Calculated properties

Compound	Symmetry	Case	experimental value	Method	Remark	Result
GeFe2O4	I4_1/amd	Al on the Ge site, site fraction 1/4	-	vdW-DF2	doubtful: it includes the strain energy of another functional's geometry	substitutional energy -5.2 eV
PbGeC2	P3m1	-	-	DFT-r2SCAN	-	GH 94.36 GPa; VRH Young's modulus 228.4 GPa; second-order elastic constant C11 263.7 GPa; second-order elastic constant C12 69.85 GPa; second-order elastic constant C13 46.18 GPa; second-order elastic constant C33 333.7 GPa
GaAl4As5	R3m	-	-	DFT (LDA)	doubtful: it includes the strain energy of another functional's geometry	E_f -0.4 eV atom⁻¹
SnGeSeTe	P4mm	(1 1 0) face, film 5.9 angstroms in thickness	-	DFT-PBEsol	-	average nearest-neighbor distance ⟨dNN⟩ 2.645 Å; film thickness measured between the outermost atomic centers 3.060 Å; shortest interatomic contact 2.584 Å
C49 TiSi2	Cmcm	(0 0 1) face, film 7.1 angstroms in thickness	TiSi2 (Fddd): work function 4.1 eV	DFT-PBE	-	work function φ 4.5 eV
ordered In0.75Ga0.25N	P-43m	-	-	DFT-PBEsol	-	highest Γ-point phonon frequency of the simulation cell 596.0 cm-1; mixing energy relative to InN and GaN in the F-43m structure 30.02 meV per atom
Al5GaN4P2	P31m	-	-	PET-OMat-S (machine-learned potential)	-	second-order elastic constant C44 67.16 GPa; highest Γ-point phonon frequency of the simulation cell 718.1 cm-1; polycrystalline Poisson's ratio ν (Hill average) 0.255; HV (empirical estimate) 11.51 GPa; polycrystalline longitudinal sound velocity 8.447 km s⁻¹; polycrystalline transverse sound velocity 4.843 km s⁻¹
Ga3AsN2	Cmc21	neutral Ga interstitial, 36-atom cell, from the pure elements	-	DFT-r2SCAN	-	E_form 5.7 eV
costibite CoSbS	-	(1 0 0) face, film 9.1 angstroms in thickness	-	DFT (LDA)	-	surface energy 1.4 J m-2
Cr2SbTe	P-6m2	(11-20) face, film 6.0 angstroms in thickness	-	DFT-HSE06	-	theoretical bandgap energy 0.0 eV
tetragonal MoSi2	-	(0 0 1) face, film 7.9 angstroms in thickness	-	DFT-PBE	-	surface energy 2.3 J m-2
ordered Mg0.5Zn0.5Cl2	P2/m	two-dimensional crystal, 1-layer-thick film	-	PBE+D3(BJ)	-	electron affinity (EA) 3.3 eV
ZrTa2Si6	C222	(0 0 1) face, film 6.7 angstroms in thickness	-	DFT-PBE	-	work function φ 4.1 eV
GaB3Sb3P	R3m	-	-	DFT-PBEsol	-	E_f 0.3 eV atom⁻¹
BaSrH3NSe6	P-62c	-	-	HSE06@PBE	-	theoretical bandgap energy 0.7 eV
γ-MoC	P-6m2	-	formation enthalpy -8.4 kJ/mol (simple hexagonal, 298 K)	DFT-PBEsol	doubtful: it includes the strain energy of another functional's geometry	E_f -0.2 eV atom⁻¹
tetragonal InTe	-	(1 0 0) face, film 8.6 angstroms in thickness	-	DFT-PBE	-	electron affinity (EA) 4.4 eV
MoN	P6_3/mmc	As on the N site, site fraction 1/16	-	DFT-PBEsol	-	substitutional energy 4.3 eV
SnGeSi2O8	Immm	Ga on the Sn site, site fraction 1/4	-	DFT-PBEsol	-	lattice parameter along the a axis 5.714 Å; b 6.132 Å; c lattice constant 6.295 Å; average distance from the dopant site to its 6 nearest neighbors 1.945 Å; relative variation of the volume per atom -1.243 %
monoclinic InSe	C2/m	two-dimensional crystal, layer count 3	InSe (layered, R3m): electron affinity 4.45 eV (few layers)	HSE06@PBE	-	electron affinity (EA) 3.9 eV
BiSbSeTe2	P2/m	-	-	PET-OMat-S+D3(BJ) (machine-learned potential)	without LO-TO splitting	highest-frequency Γ mode without LO–TO splitting 167 cm-1
RuCo2	-	(100) film, about 9 Å thick ({10-12} on the underlying hexagonal axes)	-	DFT-PBEsol	-	near-Fermi-level density of states (DOS, window half-width ≈ 0.2 eV) 1.272 states/eV per atom; spin polarisation of the electronic states near the Fermi level -12.02 %; max. atomic spin moment ms 1.730 μ_B
wurtzite CdS	P63mc	(10-10) surface, 10.7 Å film	CdS (P63mc): electron affinity 4.5 eV (n-type)	r²SCAN+rVV10	-	electron affinity (EA) 4.4 eV
cubic HgTe	F-43m	(1 1 0) face, film 11.5 angstroms in thickness	-	PET-OMat-S (machine-learned potential)	-	surface energy 0.1 J m-2
NbMoAlC	P-6m2	-	-	AM05	-	near-Fermi-level density of states (DOS, window half-width ≈ 0.4 eV) 0.470 states/eV per atom
ZnTiAs2S8	C2	-	-	MACE-MPA-0+D3(BJ) (machine-learned potential)	-	GH 14.33 GPa; VRH Young's modulus 36.86 GPa; polycrystalline Poisson's ratio ν (Hill average) 0.286
Sn2Si3CGe4	Imm2	In substituting for Si (site 3 of 3), 1 in 9	-	optB86b-vdW	-	near-Fermi-level density of states (DOS, window half-width ≈ 0.4 eV) 0.182 states/eV per atom
ordered Sn0.5Ge0.5Se	Pmc2_1	two-dimensional crystal, layer count 2	-	DFT-PBE	doubtful	electron affinity (EA) 4.0 eV
ZrSnHf4O12	I222	-	-	SevenNet-l3i5 (machine-learned potential)	-	GH 11.46 GPa; VRH Young's modulus 32.39 GPa; highest Γ-point phonon frequency of the simulation cell 933.7 cm-1; mixing energy relative to ZrHf2O6 and SnHf2O6 in the C222 structure -2.115 meV per atom; polycrystalline Poisson's ratio ν (Hill average) 0.413; polycrystalline longitudinal sound velocity 4.349 km s⁻¹
cubic Laves phase ZrNi2	-	Na on the Zr site, site fraction 1/8	-	DFT-PBE	-	near-Fermi-level density of states (DOS, window half-width ≈ 0.4 eV) 0.960 states/eV per atom
InGaSeTe	P3m1	two-dimensional crystal, layer count 3	-	DFT-r2SCAN	-	theoretical bandgap energy 1.2 eV
CaMgCdS3	P-62m	-	-	BLYP	-	effective mass of electrons 0.24 m0